Calculated properties

HfN4Zr2 (space group Pnma, no. 62) | r²SCAN | formation energy -1.84 eV per atom
NaNbO3 (sodium niobium oxide) (space group R-3c, no. 167) | B3LYP | theoretical least direct gap 3.73 eV | theoretical band gap with spin-orbit coupling 3.67 eV | density 4.53 g/cm³ | energy above competing phases 20 meV/atom [experiment: NaNbO3 (Pbcm): smallest direct gap 4.45 eV (295 K, spectroscopic ellipsometry); NaNbO3 (natroniobite): density 4.4 g/cm³ (natural mineral); NaNbO3 (orthorhombic perovskite, Pbcm): band gap 3.45 eV]
AsBa2Cl (space group R-3m, no. 166) | r²SCAN+rVV10 | formation energy -2.03 eV per atom
AuGeTe (space group Pmn21, no. 31) | LDA | net magnetic moment 0.00 μB per atom